{"formula": "MoCrN2", "sg": "P-3m1, trigonal", "xc": "PET-OMat-S (machine-learned potential)", "Voigt–Reuss–Hill shear modulus [GPa]": 184.2, "polycrystalline Young's modulus (Hill) [GPa]": 449.9, "stiffness matrix element C11 [GPa]": 411.0, "stiffness matrix element C12 [GPa]": 100.2, "stiffness matrix element C13 [GPa]": 222.9, "stiffness matrix element C33 [GPa]": 653.8}
{"formula": "AgCuAl2", "sg": "Cm", "case": "+1.6% uniaxial strain along [001]", "xc": "GGA-PBE", "first-shell Ag bond distance (max.) [Å]": 2.979, "average transverse strain [%]": -0.659}
{"formula": "Pb4S2SeTe", "sg": "Cmmm, orthorhombic", "xc": "PET-OMat-S (machine-learned potential)", "V/N [A^3/atom]": 30.0}
{"formula": "SiZrO4", "sg": "I-4m2, tetragonal", "case": "(001) in-plane biaxial strain of -1.2%", "experiment": "unstrained SiZrO4 (zircon, tetragonal, I41/amd): highest zone-centre phonon = 1008 cm⁻¹ (Raman spectroscopy)", "xc": "GGA-PBE", "remark": "without LO-TO splitting", "highest-frequency Γ mode without LO–TO splitting [cm-1]": 781}
{"formula": "WO2Br", "sg": "P4/mmm", "xc": "PBE+U", "average DOS within approximately ±0.2 eV of the Fermi level [states/eV per atom]": 0.453, "mean magnitude of the group velocity on the Fermi surface [10⁵ m/s]": 5.822}
{"formula": "full-Heusler AlFe2Ta", "xc": "optB86b-vdW", "V/N [A^3/atom]": 12.7}
{"formula": "Ga2CS", "sg": "P3m1", "case": "+3.6% biaxial strain in the (10-10) plane", "xc": "GW (G0W0@PBE)", "computed min. direct gap [eV]": 1.593}
{"formula": "La3Sc", "sg": "Imm2", "case": "+1.2% uniaxial strain along [010]", "xc": "GGA-PBEsol", "mean magnitude of the group velocity on the Fermi surface [10⁵ m/s]": 2.154, "elastic strain energy [meV/atom]": 0.535, "tension-positive uniaxial stress [GPa]": 0.573}
{"formula": "Y2GeSiO7", "sg": "Cm, monoclinic", "xc": "GGA-PBEsol", "theoretical density [g cm⁻³]": 4.376, "mean distance to the closest neighbouring atom [Å]": 1.783, "lattice constant a [Å]": 6.912, "unit cell dimension b [Å]": 9.043, "c lattice constant [Å]": 4.846, "cell angle beta (conventional cell) [degrees]": 102.0}
{"formula": "rock-salt niobium(IV) carbide", "sg": "Fm-3m, cubic", "case": "+1.6% equibiaxial strain in (001), other strain components zero", "xc": "GGA-PBE", "mean distance to the closest neighbouring atom [Å]": 2.241, "shortest Nb–neighbor distance in the first coordination shell [Å]": 2.241, "first-shell Nb bond distance (max.) [Å]": 2.277}
{"formula": "H4FeO2Cl2", "sg": "C2/m", "case": "+0.5% biaxial strain in the (010) plane", "xc": "HSE", "maximum spin magnetic moment on a single atom [μ_B]": 3.411}
{"formula": "Al3P2As", "sg": "P3m1", "case": "-0.75% uniaxial strain along [0001]", "xc": "PBE0", "computed E_gap [eV]": 2.79}
{"formula": "PbHfO3 (lead hafnium oxide)", "sg": "Amm2, orthorhombic", "case": "(100) in-plane biaxial strain of +2.4%", "experiment": "unstrained PbHfO3 (Pbam): volume = 13.97 Å³/atom (diffraction)", "xc": "GGA-PBEsol", "V/N [A^3/atom]": 14.6}
{"formula": "tausonite (strontium titanium oxide)", "case": "ε_[111] = -1.6%, uniaxial", "xc": "rigid-ion Morse (force field)", "lowest zone-center optical phonon frequency (negative if imaginary) [cm-1]": 168.3}
{"formula": "In8AsPSb6", "sg": "Imm2, orthorhombic", "case": "ε_[100] = +1.5%, uniaxial", "xc": "r²SCAN", "first-shell Sb bond distance (max.) [Å]": 2.856, "average transverse strain [%]": -0.435}
{"formula": "PbGeCO", "sg": "P3m1, trigonal", "xc": "rev-vdW-DF2", "lattice constant a [Å]": 3.329, "c lattice constant [Å]": 6.762, "theoretical density [g cm⁻³]": 7.875, "mean distance to the closest neighbouring atom [Å]": 2.064}
{"formula": "GaScY2N4", "sg": "P2/m, monoclinic", "case": "cell parameters taken from Y2ScInN4", "xc": "PET-OMAD-S+D3(BJ) (machine-learned potential)", "lowest zone-center optical phonon frequency (negative if imaginary) [cm-1]": -70.08}
{"formula": "FeTm3B5C2", "sg": "Cmcm, orthorhombic", "xc": "GGA-PBE", "V/N [A^3/atom]": 11.0}
{"formula": "InOCl", "sg": "Fddd", "xc": "GGA-PBE", "V/N [A^3/atom]": 16.8}
{"formula": "AgScF4", "sg": "P4/mmm", "xc": "GGA-PBEsol", "lattice constant a [Å]": 3.942, "c lattice constant [Å]": 6.518, "theoretical density [g cm⁻³]": 3.751, "mean distance to the closest neighbouring atom [Å]": 2.161, "shortest F–neighbor distance in the first coordination shell [Å]": 1.971, "first-shell F bond distance (max.) [Å]": 1.997}
{"formula": "Ag2BaGeS4", "sg": "I-42m, tetragonal", "case": "+3% equibiaxial strain in (001), other strain components zero", "xc": "GGA-PBE", "CBM effective mass [m₀]": 0.19}
{"formula": "L12 FeNi3", "experiment": "saturation moment per atom = 1.2 μB (Cu3Au type, 0 K, ordered state)", "xc": "r²SCAN", "magnetic moment per atom [Bohr magnetons per atom]": 1.31}
{"formula": "CdNiTb4", "sg": "F-43m, cubic", "xc": "GGA-PBE", "V/N [A^3/atom]": 25.9}
{"formula": "TiNiSi2", "sg": "P4/mmm", "case": "+1.5% biaxial strain in the (001) plane", "xc": "DFT-LDA", "lowest zone-center optical phonon frequency (negative if imaginary) [cm-1]": 85.30}
{"formula": "BaTiO3 (barium titanium oxide)", "sg": "Pm, monoclinic", "case": "(001) in-plane biaxial strain of +1%", "experiment": "unstrained BaTiO3 (R3m): volume = 12.84 Å³/atom (diffraction)", "xc": "rigid-ion Morse (force field)", "remark": "doubtful", "V/N [A^3/atom]": 12.9}
{"formula": "MoW3Se8", "sg": "P-6m2, hexagonal", "case": "P = 4 GPa", "xc": "PBE+D3(BJ)", "V/N [A^3/atom]": 18.7}
{"formula": "Cs2GeI6", "sg": "Fm-3m, cubic", "case": "cell parameters taken from Cs2SnI6", "xc": "GGA-PBEsol", "mean distance to the closest neighbouring atom [Å]": 3.056, "mean distance d_avg of the 6 nearest atoms from the Ge site [Å]": 2.762}
{"formula": "FeCo", "sg": "R-3m", "case": "on the lattice of FePd", "experiment": "unstrained FeCo (CuZn type, Pm-3m): saturation moment per atom = 2.35 μB (0 K, ordered state)", "xc": "GGA-PBE", "magnetic moment per atom [Bohr magnetons per atom]": 2.24}
{"formula": "c-boron nitride", "case": "(111) in-plane biaxial strain of +3%", "experiment": "unstrained BN (cubic, F-43m): electronic permittivity = 4.5 (300 K), refractive index = 2.12; unstrained BN (hexagonal layered (hBN), P63/mmc): size of the birefringence = 0.9 (single crystal, at 250 nm, optically negative, imaging spectroscopic ellipsometry)", "xc": "GGA-PBEsol", "lowest zone-center optical phonon frequency (negative if imaginary) [cm-1]": 944.6, "average electronic part of the relative permittivity": 4.692, "isotropically averaged refractive index n(λ → ∞)": 2.166, "optical anisotropy Δn (ne − no)": -0.049}
{"formula": "NbAs (niobium monoarsenide)", "sg": "I4_1md, tetragonal", "experiment": "volume = 17.39 Å³/atom (diffraction)", "xc": "GGA-PBEsol", "V/N [A^3/atom]": 17.1}
{"formula": "Al2RhRu", "sg": "P4/mmm, tetragonal", "xc": "WC", "computed E_gap [eV]": 0.00}
{"formula": "Al2Ni2ZrHf", "sg": "Amm2, orthorhombic", "case": "(001) in-plane biaxial strain of -2%", "xc": "PET-OMat-S (machine-learned potential)", "elastic strain energy [meV/atom]": 8.932, "mean in-plane stress (negative in compression) [GPa]": -4.707}